DFT results

As measured, unstrained ZrO2 (P21/c) has a volume of 11.88 Å³/atom (diffraction).
Task: estimate the rigid-ion Morse (force field) result for rutile-type ZrO2 (+1.2% equibiaxial strain in (100)).
Answer: mean atomic volume 12.9 Å³/atom

Q: What does DFT (PBEsol) give for SnSiO4 (F-43m, no. 216)?
A: The static dielectric constant κ is 4.4.

Q: What does HSE06@PBE give for an ultrathin sheet of GaSe (at the lattice parameters of GaTe)?
A: The computed Eg (direct) is 1.645 eV.

Task: estimate the rev-vdW-DF2 result for ZrPt3Se5Te3 (P3m1, no. 156) (remark: doubtful: the average over energy may be far from the value at the Fermi level itself, and can even change the other way).
Answer: near-Fermi-level density of states (DOS, window half-width ≈ 0.4 eV) 0.335 states/eV per atom

Q: What does DFT (PBE) give for ZnGe2HfO5 (P3m1, no. 156) (remark: doubtful: it includes the strain energy of another functional's geometry)?
A: The ΔHf is -1.70 eV atom⁻¹.

Task: estimate the DFT (PBE) result for PdAu (R-3m, no. 166) (+1.6% equibiaxial strain in (0001)).
Answer: computed band gap 0.00 eV

Q: What does DFT (PBEsol) give for Ca3MnO4 (P4/mmm) (remark: not the ground state)?
A: The c33 is 235.6 GPa, the c44 is 76.06 GPa, the largest local spin magnetic moment μ_spin is 4.115 Bohr magnetons, the VRH Poisson's ratio is 0.241, the polycrystalline longitudinal sound velocity is 7.612 km/s and the transverse sound velocity vt of the polycrystalline aggregate is 4.447 km/s.

Task: estimate the DFT-LDA result for HfGeO4 (Pmmn, no. 59).
Answer: computed Eg (direct) 1.597 eV

Q: What does DFT-LDA give for Cu2HgHfS4 (I-42m) (remark: doubtful: it includes the strain energy of another functional's geometry)?
A: The ΔHf is -0.73 eV atom⁻¹.

Task: estimate the PET-MAD-S 1.6 (machine-learned potential) result for Ag4Cu5Sn2Sb (Cm, no. 8) (remark: doubtful: it relaxed to a cell whose proportions differ from the given one's by over 8%).
Answer: ΔHf 0.12 eV atom⁻¹

Task: estimate the GFN1-xTB (tight binding) result for WMoSe4 (P-6m2, no. 187).
Answer: mean atomic volume 19.3 Å³/atom

Q: What does DFT (PBE) give for NiZrP2 (P4/nmm, no. 129)?
A: The ΔHf is -0.98 eV atom⁻¹.

Experiment gives unstrained SiO2 (phase not stated) a band gap of 9.0 eV (300 K).
Q: What does DFT (PBEsol) give for SiO2 (P6222) (-2.4% biaxial strain in the (0001) plane)?
A: The computed band gap is 5.53 eV.

Task: estimate the HSE06@PBE result for cubic Na3SbS4 (at 1 GPa).
Answer: computed band gap 3.09 eV

Q: What does LDA (VWN) give for TiTaSi2 (P-6m2) (+1.2% uniaxial strain along [001])?
A: The computed band gap is 0.00 eV.

Task: estimate the DFT (PBE) result for Ca2BiNbO6 (P4/mmm, no. 123) (remark: doubtful).
Answer: near-Fermi-level density of states (DOS, window half-width ≈ 0.2 eV) 0.146 states/eV per atom

Q: What does DFT-LDA give for MnFeGe2 (P6/mmm, no. 191) (+0.5% equibiaxial strain in (0001))?
A: The near-Fermi-level density of states (DOS, window half-width ≈ 0.4 eV) is 0.939 states/eV per atom, the spin polarisation of the electronic states near the Fermi level is -13.75 %, the largest local spin magnetic moment μ_spin is 1.398 Bohr magnetons, the strain energy per atom is 0.882 meV atom⁻¹ and the average in-plane stress (tensile positive) is 1.943 GPa.

Q: What does DFT-LDA give for Ta3WMo4N4 (P4mm, no. 99) (biaxially strained by +1.5% in the (001) plane, cell otherwise fixed)?
A: The near-Fermi-level density of states (DOS, window half-width ≈ 0.4 eV) is 0.316 states/eV per atom.

In experiments on CsO3Cl (R3m), a = 6.424, c = 8.254 Å (298 K, X-ray diffraction) and the density is 3.57 g/cm³.
Task: estimate the DFT (PBE) result for CsO3Cl (R3m, no. 160).
Answer: a-axis length 6.482 Å, calculated density 3.334 g cm⁻³, average nearest-neighbour interatomic distance 1.869 Å, min. Cl–1NN distance 1.510 Å and d_max from Cl to its first coordination shell 1.510 Å

Task: estimate the DFT (PBEsol) result for ScGa2AlN4 (P-42m, no. 111).
Answer: static dielectric constant κ 10.9

Q: What does DFT (PBEsol) give for Ti2V2Si3Ge (Pmm2, no. 25)?
A: The a-axis length is 3.463 Å, the cell length b is 4.276 Å, the c-axis length is 7.410 Å, the calculated density is 5.364 g cm⁻³, the average nearest-neighbour interatomic distance is 2.499 Å and the min. Ti–1NN distance is 2.536 Å.

Task: estimate the r2SCAN meta-GGA result for Ni4SiGe3 (Pm, no. 6) (remark: doubtful: it includes the strain energy of another functional's geometry).
Answer: ΔHf -0.31 eV atom⁻¹

When unstrained NiFe (tetrataenite, P4/mmm) is measured, the density is 8.275 g/cm³ (calculated from cell).
Task: estimate the DFT (PBEsol) result for NiFe (Pmmn, no. 59) (-2% equibiaxial strain in (001)).
Answer: a-axis length 2.454 Å, cell length b 3.334 Å, c-axis length 5.175 Å, calculated density 8.984 g cm⁻³, average nearest-neighbour interatomic distance 2.413 Å and min. Fe–1NN distance 2.413 Å

Q: What does DFT (PBE) give for Sr2HfNbO6 (P4/mmm, no. 123) (remark: doubtful: it includes the strain energy of another functional's geometry)?
A: The ΔHf is -3.10 eV atom⁻¹.